First-principles data

PBEsol run on B2 YRh (space group Pm-3m) finished: length of lattice vector a = 3.386 angstrom, calculated density = 8.207 g/cm³, average nearest-neighbor distance = 2.932 angstrom, minimum atomic pair distance r_min = 2.932 angstrom [measured: a = 3.41 Å (CsCl type, 298 K)]
PET-OMat-S (machine-learned potential) run on PdAs2 (space group Pa-3), (001) surface, 6.0 Å film finished: γ_surf = 0.63 J/m2
CHGNet 0.3.0 (machine-learned potential) run on marcasite-type RuP2 finished: average volume per atom = 15.0 Å³/atom [measured: volume = 14.42 Å³/atom (diffraction)]
revTPSS run on AlAs, (110) thin film, ~14 Å thick, outermost As replaced by Sb finished: ionization potential = 4.81 eV
r2SCAN+D3(BJ) run on TaMoS3Se (space group P3m1), phosphorus substitutional on sulfur (site 1 of 3), 1/12 substitution finished: length of lattice vector a = 3.287 angstrom, c-axis lattice parameter = 12.38 angstrom, average distance from the impurity site to the 3 nearest atoms = 2.441 angstrom, volumetric strain based on volume per atom = 0.188 %
PBEsol run on Ti4Al2CN (10-10) surface (space group P-3m1), thickness t = 13.1 Å finished: WF = 3.24 eV
PBEsol run on ThCr2Si2-type ScCo2Si2 finished: length of lattice vector a = 3.730 angstrom, c-axis lattice parameter = 9.528 angstrom
AM05 run on CdZnAl4O8 (space group Cm), neutral missing aluminum atom (site 2 of 4), 28 atoms per supercell finished: total magnetization of the cell = 3 μ_B, largest atomic spin magnetic moment = 0.342 μ_B
PBE+D3(BJ) run on GaAl5N6 (space group Cm), neutral gallium antisite on the aluminum site (site 1 of 5), 36-site supercell, all Δμ = 0 relative to the elemental phases (remark: doubtful: it includes the strain energy of another functional's geometry) finished: defect formation energy = 1.94 eV
BLYP run on TiSnS2Se2 (space group Pm), two-dimensional structure, 1L finished: average DOS within approximately ±0.2 eV of the Fermi level = 0.210 states/eV per atom
PET-OMat-S (machine-learned potential) run on W4Te3S5, two-dimensional structure finished: mixing enthalpy ΔH_mix with respect to WTe2 and WS2 in the same 2D structure = -23.98 meV/atom
r²SCAN run on L10 PdAu (110) surface (space group P4/mmm), thickness t = 10.0 Å finished: WF = 5.33 eV
PBEsol run on FeCoB (space group Ima2), (010) surface, 7.5 Å film finished: average nearest-neighbor distance = 2.024 angstrom, film thickness (nucleus to nucleus) = 6.511 angstrom, minimum atomic pair distance r_min = 1.839 angstrom
GFN1-xTB (tight binding) run on AlSi5Ge6 (space group Cm), two solute atoms far from each other finished: binding energy Eb of the defect pair (negative for attraction) = 0.368 eV
rev-vdW-DF2 run on graphite (C) (space group P63/mmc), sheet, 2 layers finished: WF = 4.45 eV [measured: C (monolayer graphene, P63/mmc): work function = 4.62 eV (monolayer, photoemission low kinetic energy cutoff)]
PBEsol run on SnGeSi2O8 (space group C2), iron substitutional on germanium, 1/4 substitution finished: length of lattice vector a = 7.019 angstrom, cell parameter along the b axis = 7.227 angstrom, c-axis lattice parameter = 7.273 angstrom, average distance from the impurity site to the 4 nearest atoms = 1.765 angstrom, volumetric strain based on volume per atom = 0.141 %
PBE run on TaWMo2 (space group Fm-3m), Nb substituting for Mo, 1 in 16 finished: average DOS within approximately ±0.4 eV of the Fermi level = 0.490 states/eV per atom
r2SCAN+D3(BJ)-ATM+SOC run on 6R-TaS2, two-dimensional structure, 3 ML finished: WF = 6.04 eV [measured: TaS2 (P63/mmc): work function = 5.6 eV]
LDA run on InGaSe2 (space group Cm), sheet, 3 layers (remark: doubtful) finished: ionization potential = 5.31 eV
revPBE run on InAl3O6 (space group R3), nitrogen substitutional on oxygen (3-fold site), dopant: N, 4.17% finished: total magnetization of the cell = 1 μ_B, largest atomic spin magnetic moment = 0.507 μ_B
PET-MAD-S 1.6 (machine-learned potential) run on Ir2ZnSi2 (space group P-3m1) (remark: doubtful: it relaxed to a cell whose proportions differ from the given one's by over 8%) finished: average volume per atom = 14.6 Å³/atom
r2SCAN+rVV10 run on Sn2Ge3 (space group Cm) finished: average DOS within approximately ±0.4 eV of the Fermi level = 0.048 states/eV per atom
PBE+D3(BJ) run on Nb2WMoS8 (space group P3m1), Ta substituting for Nb (site 1 of 2), 25% Ta finished: length of lattice vector a = 3.225 angstrom, average distance from the impurity site to the 6 nearest atoms = 2.451 angstrom, volumetric strain based on volume per atom = 0.099 %
GW (G₀W₀@PBE) run on TiS3 (space group P21/m) finished: calculated bandgap energy = 0.98 eV [measured: band gap = 1.3 eV]